We ran r2SCAN+SOC on Ga4MnRh5 (P4/mmm) and found that its magnetic anisotropy constant is -0.032 MJ/m³ and its magnetic anisotropy energy is -0.027 meV per magnetic atom.

When the 197Au Mössbauer spectrum of Au2CaPt (P4/mmm) is calculated with r2SCAN, the quadrupole splitting (Au) is 2.04 mm/s, the field gradient Vzz (Au) is 17.1 ×10²¹ V/m² and the field gradient's asymmetry (Au) is 0.88.

We ran HSE06 on Na2O3Rh (C2/m) and found that its computed band gap is 0.98 eV.

We ran r2SCAN+rVV10 on BFSe (R3m) (T/K = 300) and found that its median speed (heat carriers along the worst direction) is 2.1 km/s.

We ran r2SCAN with HSE06 band edges on Al vacancy in rhombohedral BiAlO3 (R3c) and found that its unpaired electrons (charge -3) is 0.00.

When F on O's site in Ba3ZnNb2O9 (P-3m1) (site 6i at 0.17 0.83 0.68, in the growth that favours it most) is calculated with r2SCAN with HSE06 band edges (remark: further charges may be stable), the formation energy with Fermi level in mid gap is -0.77 eV.

We ran r2SCAN on B2Co2RhY (Cmmm) and found that its Curie Weiss temperature is 82 K.

When Ba8In3Pd2 (C2/m) is calculated with r2SCAN, the field gradient Vzz (Pd) is 6.62 ×10²¹ V/m², the field gradient's asymmetry (Pd) is 0.41, the quadrupole coupling size (Pd) is 106 MHz and the highest NQR line (Pd) is 30.7 MHz.

When AuCa2Ga3Pt4 (P-4m2) is calculated with r2SCAN, the field gradient Vzz (Au) is -3.09 ×10²¹ V/m² and the field gradient's asymmetry (Au) is 0.00.

When antisite niobium on the scandium sublattice in NbO4Sc (Pnc2) (under the most favorable growth conditions for the defect) is calculated with r2SCAN with HSE06 band edges, the formation energy with Fermi level in mid gap is -2.48 eV.

When SiO2(101) [P41212]/Nb2O5(100) is calculated with r2SCAN+rVV10, the work of separation is 2.06 J/m² and the interface dipole is -0.49 eV.

We ran r2SCAN+rVV10 on NiSiSr2 (R3m) and found that its resistivity times mean free path along worst axis is 139 ×10⁻¹⁶ Ω m².

We ran r2SCAN on Mg2Ir2In (Immm) and found that its field gradient Vzz (Ir) is -28.1 ×10²¹ V/m² and its field gradient's asymmetry (Ir) is 0.32.

When Pnma Bi2S3(100) on P-4m2 HgCdTe2(100) [zincblende (110)] is calculated with r2SCAN+rVV10 with HSE06 band edges (remark: this method missed its lab check), the conduction offset (film less substrate) is -0.04 eV.

When electrons as charge carriers in BaO6SnSrZr (F-43m) is calculated with HSE06+SOC, the highest power factor over relaxation time (300 K) is 13 ×10¹⁰ W/(m K² s).

When FeMgY (Cmcm) is calculated with r2SCAN+SOC, the orbital moments (spins along a, Y) is -0.009 μB, the orbital moments (spins along a, Fe) is 0.051 μB, the orbital moments (spins along c, Y) is -0.011 μB and the orbital moments (spins along c, Fe) is 0.052 μB.

When C32H16Cl2N8Sn (P-1) is calculated with r2SCAN+rVV10 shifted to the HSE06 gap, the refractive index at 589 nm is 0.67.

We ran r2SCAN+rVV10 on Cu2ZnSnSe4(100)/InGaAs2(001) [zincblende (100)] and found that its shortest distance across is 2.35 Å.

When Cu2Mg (Fd-3m) is calculated with MS2, the isotropic shear modulus is 43.4 GPa, the isotropic Young's modulus is 114 GPa, the isotropic Poisson's ratio is 0.316, the elastic constant C11 is 148 GPa, the elastic constant C12 is 81.1 GPa and the elastic constant C13 is 81.1 GPa. In the lab, it shows a shear modulus of 36 GPa (Voigt average from measured stiffnesses), a C11 of 123 GPa and a C12 of 71.7 GPa.

When In3IrLa8 (P63mc) is calculated with r2SCAN, the field gradient Vzz (Ir) is 0.49 ×10²¹ V/m², the field gradient's asymmetry (Ir) is 0.00, the quadrupole coupling size (Ir) is 9.69 MHz and the highest NQR line (Ir) is 4.84 MHz.

We ran r2SCAN+rVV10 with HSE06 band edges on SnS2 on PbI2 and found that its electron barrier from the lower sheet into the upper is -0.576 eV.

When gray As is calculated with r2SCAN (remark: it relaxed far from the starting structure), the isotropic shear modulus is 13.2 GPa and the elastic constant C11 is 114 GPa. In the lab, As (R-3m) shows a C11 of 123.6 GPa (295 K, quoted from Pace et al.).

We ran r2SCAN on IrMg4Sr (Pmma) and found that its field gradient Vzz (Ir) is -9.10 ×10²¹ V/m² and its field gradient's asymmetry (Ir) is 0.35.

We ran r2SCAN+SOC on CrFrO7V2 (P2/c) and found that its orbital moments (spins along c, Cr) is -0.025 μB, its orbital moments (spins along c, V) is -0.001 μB, its orbital moments (spins along [1 0 0.23], Cr) is -0.025 μB and its orbital moments (spins along [1 0 0.23], V) is -0.002 μB.

We ran HSE06 on silver incorporated on the silicon site in glassy Si2N2O (⟨…⟩ over sites) (remark: this method missed its lab check in oxides; a learned potential made the glass) and found that its vertical level above valence band (charge -1 to 0) is 0.84 eV and its vertical level below conduction band (charge -1 to 0) is 3.97 eV.

We ran r2SCAN+rVV10 on HgI2O2Sr2 (C2/m) and found that its quadrupole coupling size (Hg) is 607 MHz and its highest NQR line (Hg) is 305 MHz.

We ran r2SCAN on CaGe3La2Pt4 (P-4m2) and found that its shear modulus is 15.0 GPa, its Young's modulus is 43.0 GPa and its universal anisotropy index is 1.7.

When BiIrO4 (C2/c) is calculated with r2SCAN, the rms displacement at 298 K (Bi, a) is 0.086 Å, the rms displacement at 298 K (Bi, b) is 0.069 Å, the rms displacement at 298 K (Bi, c) is 0.080 Å, the rms displacement at 298 K (Ir, a) is 0.053 Å, the rms displacement at 298 K (Ir, b) is 0.054 Å and the rms displacement at 298 K (Ir, c) is 0.051 Å.

When a Zr(10-11)/rhombohedral GeTe(11-20) stack is calculated with r2SCAN+rVV10 with HSE06 band edges (remark: this method failed a lab check: a barrier's change between two metals on one substrate), the hole barrier is 0.30 eV.

We ran r2SCAN+U on RbU(SO4)2 (P63/mmc) and found that its quadrupole coupling size (S) is 0.861 MHz and its highest NQR line (S) is 0.431 MHz.

We ran r2SCAN on the 197Au Mössbauer spectrum of BaPt2Au (R-3m) and found that its quadrupole splitting (Au) is 4.09 mm/s, its field gradient Vzz (Au) is 38.6 ×10²¹ V/m² and its field gradient's asymmetry (Au) is 0.00.

When O4TaV (C2/m) is calculated with r2SCAN+SOC, the magnetic anisotropy constant is 0.080 MJ/m³ and the magnetic anisotropy energy is 0.038 meV per magnetic atom.